Cu4Ga2Zn3 [P4/mmm] / r²SCAN / bulk modulus B_0 118 GPa
baddeleyite-type FLuO / G₀W₀@r²SCAN (with r²SCAN's spin-orbit coupling added) / calculated lowest direct G₀W₀ quasiparticle gap including SOC 7.32 eV / calculated minimum direct gap minus fundamental gap from G0W0 with spin-orbit coupling 0.07 eV
Al14Mg3O24 [Cm] / r²SCAN / V/N 9.4 Å^3/atom
Li5Sn [P6/mmm] / isotropic Eliashberg theory in r²SCAN / isotropic Eliashberg T_c 1.5 K
As4BeSi2Zn [I-4], temperature: 300, grain: 20 / PBEsol / κ_L in the highest-conductivity direction (BTE, PBEsol, 300 K) 36.56 W/m-K / average lattice thermal conductivity of the isotopically pure crystal at 300 K (BTE, PBEsol) 36.71 W/m-K / relative contribution of four-phonon processes to the scattering of heat-carrying modes at 300 K, from the Boltzmann transport equation with the PBEsol functional 10.1 % / MFP above which phonons contribute half of κ_L at 300 K from the Boltzmann transport equation with PBEsol 382.7 nm / lattice thermal conductivity along the a axis at 300 K from the Boltzmann transport equation with the PBEsol functional 36.56 W/m-K / b-axis lattice thermal conductivity κ_lat at 300 K (PBEsol, phonon BTE) 36.56 W/m-K
theta-Al2O3 / r²SCAN+rVV10 / rigidity modulus 114 GPa / tensile modulus 288 GPa [observed: Al2O3 (corundum, R-3c): shear modulus 152 GPa (ceramic, 99.5% purity); Al2O3 (sapphire, R-3c): Young's modulus 370 GPa (single crystal)]
BeCdSe2 [I-42d] / r²SCAN+rVV10 / crystal density 5.30 g/cm³ / signed distance to the hull of all other phases (positive above) 23 meV/atom / crystal binding energy relative to isolated atoms 3.47 eV/atom
BaLu2O4 [Pnma], temperature: 300, grain: 20, mass of: Ba, mass: 40.1 / Boltzmann equation in r²SCAN, with Ba's mass set to 40.1 / share of κ_lat due to interband phonon tunnelling at 300 K (r2SCAN, Boltzmann equation, mass substitution on one element) 5.27 % / four-phonon contribution to the total scattering rate of heat-carrying phonons at 300 K with one element's mass modified (BTE, r2SCAN) 4.3 % / mean free path Λ_50 at which the normalized cumulative κ_lat reaches 0.5 (r²SCAN BTE, one element's mass modified, T = 300 K) 34.8 nm / r2SCAN phonon thermal conductivity in the a direction at 300 K from Boltzmann transport theory with one element's mass artificially altered 5.26 W/m-K / κ_l,b (300 K, BTE, r2SCAN, mass substitution on one element) 11.69 W/m-K / κ_ph ∥ c (300 K, phonon BTE, DFT-r2SCAN, modified mass for one element) 4.28 W/m-K
Cu2GeS2Te2Zn [C2] / r²SCAN+rVV10 / r2SCAN phonon thermal conductivity in the a direction at 300 K from Boltzmann transport theory 6.64 W/m-K / κ_lat,b (300 K, BTE, r2SCAN) 6.74 W/m-K / lattice thermal conductivity along the c axis at 300 K (BTE, r2SCAN) 6.76 W/m-K / Λ_50 at 300 K (phonon BTE, r2SCAN) 132.1 nm / mean κ_lat at 300 K with no phonon–isotope scattering (r2SCAN phonon BTE) 6.80 W/m-K / four-phonon contribution to the total scattering rate of heat-carrying phonons at 300 K (dispersion-corrected r2SCAN) 12.7 %
Mg2Ni2O9Ta2 [P-3c1] / r²SCAN+U / V/N 10.7 Å^3/atom
Ag2GaBO4 [I-4] / r²SCAN+rVV10 / formation energy from the elements -1.51 eV/atom
Th2S3-type O3Ti2 / r²SCAN, Reuss's bound at 300 K / bulk modulus in the Reuss approximation at T = 300 K from the r2SCAN meta-GGA 246.0 GPa [observed: bulk modulus 258.3 GPa (powder, synchrotron X-ray diffraction under pressure)]